First-principles data

Q: What does PET-OMat-S (machine-learned potential) give for orthorhombic Sn2ZnAg6 (Immm, #71)?
A: The bulk modulus is 72 GPa.

Task: estimate the DFT (PBEsol) result for trigonal PbGeTeO6 (P312, #149).
Answer: formation energy -1.38 eV/atom

Task: estimate the DFT (PBEsol) result for a neutral Zr-site vacancy (VZr) in hexagonal Al6ZrSc2 (P6/mmm, #191) (54-atom simulation cell, with respect to the elemental phases).
Answer: formation energy 2.59 eV

Q: What does HSE06 hybrid DFT give for triclinic Cu5Pt4Ge (P-1, #2) (remark: doubtful: it includes the strain energy of another functional's geometry)?
A: The formation energy is -0.31 eV/atom.

Q: What does AM05 give for a neutral Ga vacancy (site 1 of 3) in Ga3BN3P (P3m1) (32-atom cell, from the pure elements) (remark: doubtful: it includes the strain energy of another functional's geometry)?
A: The formation energy is 5.89 eV.

Q: What does HSE06 hybrid DFT give for orthorhombic MgPb2GeS4 (Pmm2, #25)?
A: The volume is 22.8 Å³/atom.

Q: What does BEEF-vdW give for cubic Ni7GdO12 (Im-3, #204)?
A: The density of states within about 0.4 eV of the Fermi level is 0.608 states/eV per atom, the spin polarisation near the Fermi level is -17.12 % and the largest spin moment on one atom is 6.750 μB.

Q: What does HSE06+D3(BJ) give for a 2D sheet of monoclinic Pt2TiHfSe8 (C2, #5) (number of layers: 2) (remark: doubtful: the k-points may have missed a band edge, or a crossing of bands)?
A: The electron affinity is 4.62 eV.

Q: What does rev-vdW-DF2 give for SnGeO3 (R-3)?
A: The formation energy is -1.54 eV/atom.

Task: estimate the DFT (PBEsol) result for orthorhombic Co3B (Pnma, #62).
Answer: volume 9.0 Å³/atom
Experiment gives Co3B (Pnma) a volume of 9.54 Å³/atom (diffraction).

Task: estimate the r²SCAN+rVV10 result for a neutral H interstitial (H_i) in trigonal SnTiZrS6 (P3m1, #156) (cell size N_atoms = 36) (remark: doubtful: the moment doesn't fit the electron count, so bands are partly filled on this k-mesh).
Answer: net spin moment of the cell 0.571 μB and largest spin moment on one atom 0.099 μB

Q: What does DFT (PBEsol) give for a neutral C interstitial in SrAg3Ga2 (P-1) (24-atom cell, from the pure elements)?
A: The formation energy is 2.90 eV.